| crystal | symmetry | functional | bulk elastic modulus [GPa] | expt. |
|---|---|---|---|---|
| Hf4Tl2GaN2 | P-6m2 | DFT (r2SCAN) | 128 | - |
| arsenic monosulfide | Pbcn | r2SCAN+rVV10 | 24 | AsS (P21/c): bulk modulus = 10.5 GPa (single crystal, hydrostatic single-crystal X-ray diffraction to 5.4 GPa) |
| CaYGaGeO6 | Pc | r2SCAN+rVV10 | 202 | - |
| K2SbOF5 | P31 | r2SCAN+rVV10 | 33 | - |
| Na3Sr2SbO6 | Fddd | DFT (r2SCAN) | 84 | - |
| Li2Zr3N4 | R3m | DFT (r2SCAN) | 141 | - |
| Al23Ge6RuO48 | Pm | DFT (r2SCAN) | 188 | - |
| columbite titanium dioxide | - | r2SCAN+U+rVV10 | 235 | bulk modulus = 206 GPa (quasi-hydrostatic compression in a laser-heated diamond anvil cell) |
| Na2La2Cu(BO3)3 | Amm2 | DFT (r2SCAN) | 93 | - |
| Ga2Ti3O8 | R-3m | DFT (r2SCAN) | 127 | - |
| Sn2(AsO4)(PO4)(OH)2·2H2O | P1 | DFT (r2SCAN) | 50 | - |
| PdSn4Te4 | P-43m | r2SCAN+rVV10 | 35 | - |
| CdZnGe2O6 | C2/c | DFT (r2SCAN) | 119 | - |
| Hf8CdAl2PbN5 | P3m1 | DFT-PBEsol | 152 | - |
| thulium oxide | Ia-3 | DFT (r2SCAN) | 166 | bulk modulus = 149 GPa (cubic C-type, powder, high-pressure XRD) |
| Y5ThO9 | C2/m | DFT (r2SCAN) | 155 | - |